L11 NiCu in R-3m, at 3 GPa
functional: DFT (PBE)
remark: without LO-TO splitting
ω$_{max}$(Γ): 276 1/cm

tetragonal ordered InTe$_{0.5}$Se$_{0.5}$ in #123
functional: DFT-LDA
remark: without LO-TO splitting
ω$_{max}$(Γ): 106 1/cm

tetragonal In$_5$IrLa in #123
functional: LDA (VWN)+SOC
average DOS within approximately ±0.2 eV of the Fermi level: 0.337 states/eV per atom

orthorhombic O$_6$Pb$_2$SbTa in #25
functional: rev-vdW-DF2
atomic volume: 16.3 A^3/atom

monoclinic IrMn in #12, -1.5% (001) biaxial strain
functional: DFT (PBEsol)
magnetic moment per atom: 0.00 μ_B/atom

hexagonal AlHfN$_3$Ru$_3$ in #187
functional: r2SCAN meta-GGA
atomic volume: 11.8 A^3/atom

BaSrIn4Sb4 in P-3m1
functional: PET-OMat-S (machine-learned potential)
Hill-averaged shear modulus G$_H$: 18.42 GPa
E$_{Hill}$: 46.70 GPa
C$_{11}$: 60.81 GPa
C$_{12}$: 23.75 GPa
C$_{13}$: 20.71 GPa
C$_{33}$: 51.22 GPa

rhombohedral Mn$_2$O$_6$TiZr in #146, -0.75% (0001) biaxial strain
functional: SevenNet-0 (machine-learned potential)
strain energy per atom: 1.161 meV/atom
mean biaxial stress (tension positive): -2.080 GPa

rhombohedral Al$_2$GaO$_6$Sc in #146
functional: MACE-MPA-0 (machine-learned potential)
wavenumber of the lowest-lying optical phonon at the Brillouin zone centre (negative if imaginary): 182.9 1/cm

Gd2S3-type O$_3$Sc$_2$ in #62
functional: MACE-MPA-0 (machine-learned potential)
atomic volume: 10.6 A^3/atom
experiment: O3Sc2 (Ia-3): volume = 11.89 Å³/atom (296 K, diffraction)

SiGe in P1, at 10 GPa
functional: GFN1-xTB (tight binding)
remark: without LO-TO splitting
ω$_{max}$(Γ): 460 1/cm
experiment: Si0.5Ge0.5 (diamond-type random alloy, Fd-3m): highest zone-centre phonon = 490 cm⁻¹ (film, 300 K, Raman scattering)

orthorhombic Ba$_2$O$_9$SrTi$_3$ in #35
functional: DFT (PBEsol)
atomic volume: 12.4 A^3/atom